Calculated properties

Ba2FeNbO6 (Fm-3m)
functional: SCAN
maximum atom-resolved spin moment: 4.130 μB

alpha-lithium iron(II) phosphate, ε_biax = -1% in the (001) plane
functional: DFT (PBEsol)
maximum atom-resolved spin moment: 3.579 μB
strain energy: 1.557 meV atom⁻¹
average in-plane stress (tensile positive): -2.107 GPa
experimental value: unstrained LiFePO4 (olivine, Pnma): ordered moment 3.8 μB (for Fe, neutron diffraction)

shandite-type Sn₂Co₃S₂, ε_biax = +1% in the (0001) plane
functional: DFT (PBE)
maximum atom-resolved spin moment: 0.364 μB
strain energy: 1.748 meV atom⁻¹
average in-plane stress (tensile positive): 1.943 GPa
experimental value: unstrained Sn2Co3S2 (rhombohedral shandite, R-3m): ordered moment 0.3 μB (for Co, earlier transport measurements as cited)

monoclinic HgMn₁₁O₁₆ (C2)
functional: r2SCAN meta-GGA
maximum atom-resolved spin moment: 4.440 μB

orthorhombic Co₃Re₂B₃C₂ (Imm2)
functional: DFT (PBE)
maximum atom-resolved spin moment: 0.730 μB

monoclinic Mn₂Na₇KO₆ (C2/m)
functional: r2SCAN meta-GGA
maximum atom-resolved spin moment: 4.270 μB

KSi3VO9 (P-6c2)
functional: r2SCAN meta-GGA
maximum atom-resolved spin moment: 0.000 μB

monoclinic FeAu₂ScO₄ (C2/m), ε_biax = +0.5% in the (001) plane
functional: DFT (PBE)
maximum atom-resolved spin moment: 3.819 μB
strain energy: 0.277 meV atom⁻¹
average in-plane stress (tensile positive): 0.942 GPa

rhombohedral Sn₂Pt₂YGd (R3m)
functional: HSE06 hybrid DFT
maximum atom-resolved spin moment: 6.992 μB

tetragonal Cr₈Co₃MgO₁₆ (P4̄m2)
functional: r2SCAN meta-GGA
maximum atom-resolved spin moment: 2.890 μB

tetragonal Sn₁₃Ni₄Ca₇ (P4/m)
functional: DFT (PBE)
maximum atom-resolved spin moment: 0.000 μB

Ag2Mn3BiO8 (R-3m)
functional: r2SCAN meta-GGA
maximum atom-resolved spin moment: 3.330 μB